Computed values

Ga$_{4}$NP$_{2}$Sb [#156] | SOGGA | calculated band gap 0.00 eV
Ta$_{3}$Mo [#71] | r²SCAN | calculated band gap 0.00 eV
CdInPSe(11-20) surface [#160], 8.4 Å film | vdW-DF | calculated band gap 1.48 eV
Ba$_{3}$O [#67] | GGA-PBEsol | calculated band gap 0.00 eV
AsSb$_{3}$P$_{2}$ [#8] | HSE06+D3(BJ) | calculated band gap 0.53 eV
RbNaCd$_{2}$Bi$_{2}$ [#99] | HSE | calculated band gap 0.00 eV
VRu$_{3}$Si$_{2}$(110) surface [#123], 4.1 Å film | r²SCAN | calculated band gap 0.00 eV
CaLaAgSe3 [P21/m], (010) surface, 8.3 Å film | HSE | calculated band gap 2.97 eV
Ge$_{2}$Bi$_{2}$S$_{5}$ [#164] | TPSS | calculated band gap 0.58 eV
Sc$_{2}$CF$_{2}$ [#164], two-dimensional (2D) nanosheet, 2 layers | DFT-LDA | calculated band gap 0.94 eV
Na$_{2}$AgAuPb$_{2}$Se$_{4}$ [#2] | r²SCAN | calculated band gap 1.14 eV
Pb$_{4}$SnS$_{5}$(11-20) surface [#166], 4.2 Å film | HSE | calculated band gap 2.15 eV; vs experiment: bulk Pb0.8Sn0.2S (alloy, Pnma): band gap 1.22 eV (295 K, diffuse reflectance)